First-principles data

Within HSE06+D3(BJ), Te_Br in CdI2-type magnesium dibromide (under -0.5% of biaxial strain in the (0001) plane, 1 in 18) is found to have a calculated largest eigenvalue gap in the neighborhood of the Fermi level of 3.145 eV, a calculated energy separation between the highest filled and lowest empty states of 0.907 eV, a net spin magnetisation per cell of 1 μB and a largest local spin magnetic moment μ_spin of 0.440 μB. Experimentally, undoped MgBr2 (P-3m1) has a band gap of 8.2 eV.
Within HSE, Sb_Sn in 2H-stannic sulfide (1 in 9) (remark: doubtful) is found to have a calculated largest eigenvalue gap in the neighborhood of the Fermi level of 0.365 eV and a net spin magnetisation per cell of 1 μB. Experimentally, undoped SnS2 (2H polytype, hexagonal layered, P-3m1) has a band gap of 2.25 eV (single crystal, 300 K, FTIR optical absorption).
Neutral V_O (next to 2 Cd, 1 Mg and 1 Sn) in monoclinic Mg2CdSnO4 [#6] (32-atom cell) was studied in r2SCAN+D3(BJ), where its calculated largest eigenvalue gap in the neighborhood of the Fermi level equals 0.858 eV and its calculated energy separation between the highest filled and lowest empty states equals 0.858 eV.
Neutral V_S (site 2 of 3) in orthorhombic Mo2S3Se [#31] (24-atom cell) was studied in PBE+D3(BJ), where its calculated largest eigenvalue gap in the neighborhood of the Fermi level equals 0.310 eV and its calculated energy separation between the highest filled and lowest empty states equals 0.310 eV. When Mo2S3Se (alloy, P63/mmc) is measured, the optical gap is 1.79 eV (1 layer, photoluminescence).
Within GGA-PBEsol, Ge_In (site 2 of 2) in trigonal InGa2N3 [#156] (1 in 6) is found to have a calculated largest eigenvalue gap in the neighborhood of the Fermi level of 0.227 eV and a calculated energy separation between the highest filled and lowest empty states of 0.000 eV.
Within DFT-LDA, N_C (next to 1 Si) in rhombohedral ZrSiC2 [#160] (under +3.6% of biaxial strain in the (0001) plane (on the ordered crystal's own axes), 1 in 14) is found to have a calculated largest eigenvalue gap in the neighborhood of the Fermi level of 1.212 eV and a calculated energy separation between the highest filled and lowest empty states of 0.000 eV.
Within r2SCAN+rVV10, Cs2SnI6 [Fm-3m] is found to have a calculated largest eigenvalue gap in the neighborhood of the Fermi level of 2.405 eV and a calculated energy separation between the highest filled and lowest empty states of 0.480 eV.
Cd_Ga in monoclinic ScGaAl2N4 [#6] (1 in 4) was studied in r²SCAN, where its calculated largest eigenvalue gap in the neighborhood of the Fermi level equals 3.176 eV and its calculated energy separation between the highest filled and lowest empty states equals 0.000 eV.
Within HSE, orthorhombic MgCdSSe [#25] is found to have a calculated largest eigenvalue gap in the neighborhood of the Fermi level of 2.700 eV and a calculated energy separation between the highest filled and lowest empty states of 2.700 eV.
Within PBE0@PBE, Nb_Ta (site 1 of 2) in monoclinic LaYTa2O8 [#3] (1 in 4) is found to have a calculated largest eigenvalue gap in the neighborhood of the Fermi level of 6.391 eV and a calculated energy separation between the highest filled and lowest empty states of 6.391 eV.
Within GGA-PBEsol, rhombohedral MgZnSe2 [#160] is found to have a calculated largest eigenvalue gap in the neighborhood of the Fermi level of 1.566 eV and a calculated energy separation between the highest filled and lowest empty states of 1.566 eV.
Te substituting for I (11-fold site) in BaI2 [P-62m] (5.56% Te) was studied in PBE0 (remark: doubtful), where its calculated largest eigenvalue gap in the neighborhood of the Fermi level equals 2.245 eV.